Computed values

At the RPA@r2SCAN level, AuInO<sub>6</sub>Sc<sub>2</sub> in P-1 shows a formation energy referenced to the P-1 phases of Sc<sub>3</sub>AuO<sub>6</sub> and In<sub>3</sub>AuO<sub>6</sub> of 1.729 meV atom⁻¹. According to PET-OMat-S+D3(BJ) (machine-learned potential), Bi2VSbO8 in I-4 has an elastic Debye temperature θ<sub>D</sub> of 262.1 K. According to SevenNet-0 (machine-learned potential), TiVC2 in R3m (remark: without LO-TO splitting) has a highest-frequency Γ mode without LO–TO splitting of 696 cm⁻¹. At the PBEsol level, TiNbSi4C6 in Pmm2 shows a formation energy per atom of -0.1 eV atom⁻¹. According to r²SCAN, PSi<sub>2</sub>Zr<sub>6</sub> in P-62m (cell parameters taken from Zr<sub>6</sub>Al<sub>2</sub>P) has an intrinsic resistivity at 300 K of 33 μΩ-cm. According to HSE06, TiRu2MoN4 in P3m1 has a density of electronic states g(E) within roughly 0.2 eV on either side of the Fermi level of 0.390 states/eV per atom. At the AM05 level, Ca<sub>3</sub>O<sub>4</sub>Sr in Pm-3m shows a calculated minimum vertical band gap of 3.288 eV. According to r²SCAN, YTiZr in P3m1 has a formation energy per atom of 0.3 eV atom⁻¹. According to r2SCAN+D3(BJ), Ga<sub>5</sub>InSSe<sub>5</sub> in Cm (4 GPa) has a calculated minimum vertical band gap of 1.460 eV. At the r²SCAN level, CaKSb in P6<sub>3</sub>/mmc (cell parameters taken from KSrSb) shows an avg. NN distance r<sub>NN</sub> of 3.447 Å and an average nearest-neighbor distance at the 11-coordinate Ca site of 3.657 Å. At the PBEsol level, Sr2PbO4-type cadmium stannate (+2.4% isotropic strain within the (100) plane) shows a frequency of the lowest Γ-point optical mode (negative values denote imaginary frequencies) of 65.59 cm⁻¹. According to PBEsol, LaNi2In in R-3m has a directionally averaged resistivity–mean free path product of 11.71 10⁻¹⁶ Ω m², a basal-plane ρλ of 9.475 10⁻¹⁶ Ω m², a ρλ along the c-axis of 22.18 10⁻¹⁶ Ω m², a Poisson's ratio ν<sub>H</sub> in the Hill approximation of 0.326, a polycrystalline P-wave velocity of 3.916 km/s and a shear sound speed (polycrystalline) of 1.989 km/s. At the PBEsol level, Mg<sub>6</sub>O<sub>7</sub>Zn in R-3m shows a hole conductivity effective mass (directional harmonic mean) of 1.581 mₑ, a G<sub>VRH</sub> of 113.2 GPa, a Hill-averaged Young's modulus of 276.2 GPa, a C<sub>11</sub> of 331.5 GPa and a C<sub>12</sub> of 86.41 GPa. At the MS0 level, InGaPSb in Pmm2 (+3% biaxial strain in the (100) plane) shows a calculated energy band gap of 0.0 eV. At the PET-OMat-S (machine-learned potential) level, Mo<sub>6</sub>Ta<sub>2</sub>W in P-31m shows a G<sub>VRH</sub> of 101.7 GPa, a Hill-averaged Young's modulus of 267.7 GPa, a C<sub>11</sub> of 376.2 GPa, a C<sub>12</sub> of 173.2 GPa, a C<sub>13</sub> of 186.6 GPa and a C<sub>33</sub> of 346.8 GPa. According to HSE06, RhV<sub>2</sub> in Fd-3m (cell parameters taken from Fe<sub>2</sub>Rh) (remark: without LO-TO splitting) has a highest-frequency Γ mode without LO–TO splitting of 486 cm⁻¹. At the TPSS level, AsSbSr<sub>3</sub> in Pmmn shows a calculated energy band gap of 0.9 eV. Measurements on LiNbO3 (R3c) at ambient pressure find an optical gap of 3.85 eV (optical absorption). According to HSE06, ferroelectric lithium niobate (3 GPa) has a calculated energy band gap of 5.1 eV. At the PBEsol level, TaV3CN in Imm2 shows a V/N of 12 Å³ per atom. At the r2SCAN+D3(BJ)+SOC level, Mo<sub>3</sub>TaTi<sub>2</sub> in P3m1 shows a density of electronic states g(E) within roughly 0.2 eV on either side of the Fermi level of 1.035 states/eV per atom. At the HISS level, bromine pentafluoride (BrF<sub>5</sub>) in Cmc2<sub>1</sub> (1.5 GPa) shows a calculated minimum vertical band gap of 6.013 eV. According to PBEsol, S<sub>3</sub>SeTe<sub>3</sub>Y<sub>4</sub> in C2 has a frequency of the lowest Γ-point optical mode (negative values denote imaginary frequencies) of -32.59 cm⁻¹, a relative permittivity ε<sub>r</sub> (electronic contribution, averaged over directions) of 9.193 and an orientationally averaged refractive index in the long-wavelength limit of 3.032. According to HSE06, Sc2ZnSnO6 in R3 has a calculated minimum vertical band gap of 4.870 eV. At the SevenNet-0 (machine-learned potential) level, Cr<sub>3</sub>N<sub>2</sub> in R-3m shows a bulk modulus of 453 GPa. According to r²SCAN, SrCuNiZn2 in Cmcm has a frequency of the lowest Γ-point optical mode (negative values denote imaginary frequencies) of 49.01 cm⁻¹. According to PBEsol, Fe<sub>2</sub>MnNi<sub>3</sub> in P2/m has a net spin moment of 1.4 μB/atom. According to PET-OMAD-S+D3(BJ) (machine-learned potential), HgS<sub>3</sub>TeZn<sub>3</sub> in P3m1 has a formation energy per atom of -0.5 eV atom⁻¹. According to PBEsol+DMFT, AlPdRhZn in Imm2 has a calculated energy band gap of 0.0 eV. According to GW (G0W0 from HSE06), tetragonal barium peroxide in I4/mmm (-4.5% isotropic strain within the (110) plane) has a calculated minimum vertical band gap of 4.313 eV. In the lab, In4Te3 (Pnnm) shows a volume of 31.62 Å³/atom (diffraction). According to PET-OMAD-S (machine-learned potential), tetraindium tritelluride (In<sub>4</sub>Te<sub>3</sub>) in R-3m has a V/N of 29 Å³ per atom. According to r²SCAN, AlCuNi in Cmcm (+2.4% isotropic strain within the (010) plane) has a first-shell Ni bond distance (max.) of 3.140 Å and a strain perpendicular to the (010) plane of -1.958 %. According to PBEsol, AlBa<sub>2</sub>O<sub>6</sub>V in Fm-3m has a V/N of 12 Å³ per atom.